DFT results

## CeBiBr6 (C2/m, no. 12)
r²SCAN+rVV10 results
effective mass of electrons at an angle of 7° to [10−1]: 3.7 m₀
effective mass of electrons at an angle of 7° to [101]: 33 m₀

## GdZnTl (P63/mmc)
DFT-r2SCAN results
volume: 23.2 Å³ per atom

## BiInSe3 (Cmc21)
DFT-HSE06 results
computed lowest direct bandgap: 1.89 eV
computed band gap including spin-orbit coupling: 1.15 eV
computed smallest direct gap including spin–orbit coupling (SOC): 1.54 eV
experiment: BiInSe3 (alloy, R-3m): band gap 0.85 eV (film, optical)

## Ac2NiNpO8 (P-1, no. 2)
r²SCAN+U results
valence band effective density of states N_v at 300 K: 2.5e+20 per cm³
separation of the two highest valence bands in the VBM spin channel: 0.21 eV
energy separation between the spin-up and spin-down valence-band maxima: 0.10 eV

## MgZr2Co3 (P4/mmm, no. 123)
DFT-r2SCAN results
formation energy per atom: -0.17 eV atom⁻¹

## Na2HP3O9 (P-1, no. 2)
DFT-r2SCAN results
volume: 11.9 Å³ per atom
experiment: volume 12.55 Å³/atom (diffraction)

## LaMg2Au2Zn2 (R-3m, no. 166)
DFT-r2SCAN results
average Bader volume per La atom: 23.5 Å3
average Bader volume per Mg atom: 7.1 Å3
average Bader volume per Au atom: 34.9 Å3
average Bader volume per Zn atom: 19.6 Å3

## MnTiS4 (P2/m, no. 10)
r²SCAN+rVV10 shifted to the HSE06 gap results
static index of refraction (electronic only): 3.94
high-frequency dielectric constant: 15.5
refractive index at 589 nm: 3.86
birefringence in the long-wavelength limit: 1.187
double refraction for 589 nm light: 0.855
threshold energy for direct absorption of 1 per micrometer: 0.90 eV

## Ca2PbCdCl8 (P2/m, no. 10)
r²SCAN+rVV10 results
barycentre of the filled part of the Cl 3p band referenced to the valence band edge E_v: -1.85 eV

## Li3Mn4PaO12 (Im-3, no. 204)
r²SCAN+U results
formation energy relative to the convex hull: 91 meV per atom
ρ_calc: 5.87 g/cm3
energy of formation including the spin-orbit interaction: -2.304 eV atom⁻¹

## Ti6MoFe5 (Cmmm)
DFT-r2SCAN results
Ti–Fe nearest-neighbor distance: 2.58 Å
Ti–Mo nearest-neighbor distance: 2.63 Å

## Cu2BeSnTe4 (I-4)
r²SCAN+rVV10 results
energy separation ΔE to the next valence band: 0.00 eV